Simulation summary

Formula & Symmetry & System & experiment & Method & Remark & Result \\
\hline
SrZnSeO₅ & C2/c, No. 15 & - & - & HISS & without LO-TO splitting & highest Γ-point phonon frequency 839 cm⁻¹ \\
NiCu₃ & Pmmm, No. 47 & - & - & DFT-LDA & - & electronic density of states near the Fermi level (within about 0.2 eV) 0.494 states/eV per atom; mean magnitude of the group velocity on the Fermi surface 4.990 10⁵ m/s \\
MnPb & P2₁3, No. 198 & - & - & HISS & - & electronic density of states near the Fermi level (within about 0.2 eV) 0.538 states/eV per atom; spin polarisation of the electronic states near the Fermi level -31.15 %; largest atomic spin magnetic moment 4.626 Bohr magnetons \\
SrPb₂Bi & P4/mmm, No. 123 & (110) in-plane biaxial strain of +1.6% & - & hybrid DFT (HSE06) & doubtful & electronic density of states near the Fermi level (within about 0.2 eV) 0.500 states/eV per atom \\
CdZn4Se4Te & Imm2 & - & - & hybrid DFT (HSE06) & - & cell parameter a 4.139 angstrom; lattice parameter b 4.157 angstrom; c 29.47 angstrom; mass per unit volume 5.353 g/cm³; average nearest-neighbor distance ⟨d_NN⟩ 2.517 angstrom; distance from selenium to the closest atom in its first coordination shell 2.485 angstrom \\
NaLiCdSnS₃Se & P1, No. 1 & - & - & WC & doubtful & directional harmonic mean hole mass ⟨1/m_h*⟩⁻¹ 1.874 m0 \\
WMo₆ & R-3m, No. 166 & - & - & N12 & - & electronic density of states near the Fermi level (within about 0.2 eV) 0.605 states/eV per atom \\
B2 CoGa & Pm-3m, No. 221 & under 9 GPa pressure & CoGa (Pm-3m) at ambient pressure: volume = 11.98 Å³/atom (diffraction) & hybrid DFT (HSE06) & - & cell volume per atom 11 Å³/atom \\
Sc₂PSe & P4/mmm, No. 123 & - & - & TM & - & cell volume per atom 19 Å³/atom \\
CaCdZn₂Te₄ & R3m, No. 160 & - & - & MACE-MPA-0 (machine-learned potential) & - & enthalpy of formation -0.7 eV atom⁻¹ \\
InAlPAs & Pmm2, No. 25 & (001) in-plane biaxial strain of +1% & - & PET-OMAD-S (machine-learned potential) & - & energy difference ΔE with respect to the unstrained lattice 1.312 meV atom⁻¹; average in-plane stress (tensile positive) 0.869 GPa \\
AlInGa₂N₂As₂ & Pm, No. 6 & (001) in-plane biaxial strain of +3% & - & hybrid DFT (HSE06) & - & calculated minimum direct band gap 0.568 eV; energy difference ΔE with respect to the unstrained lattice 19.99 meV atom⁻¹; average in-plane stress (tensile positive) 6.018 GPa \\
Ta₂FeCoNi₄ & Cmmm, No. 65 & - & - & vdW-DF-cx & - & electronic density of states near the Fermi level (within about 0.2 eV) 0.921 states/eV per atom; spin polarisation of the electronic states near the Fermi level -57.28 %; largest atomic spin magnetic moment 1.591 Bohr magnetons \\
Cs₄Mg₂SnSi & Amm2, No. 38 & - & - & DFT (PBEsol) & - & enthalpy of formation -0.1 eV atom⁻¹ \\
VSnS₂Se₂ & P-3m1, No. 164 & - & - & rVV10+SOC & - & electronic density of states near the Fermi level (within about 0.2 eV) 0.328 states/eV per atom; largest atomic spin magnetic moment 1.218 Bohr magnetons; highest atom-resolved orbital moment m_L in absolute value 0.017 Bohr magnetons \\
MgBi₄O₈ & P-1, No. 2 & (001) in-plane biaxial strain of +2% & - & hybrid DFT (HSE06) & - & calculated minimum direct band gap 2.077 eV; energy difference ΔE with respect to the unstrained lattice 6.009 meV atom⁻¹; average in-plane stress (tensile positive) 3.071 GPa \\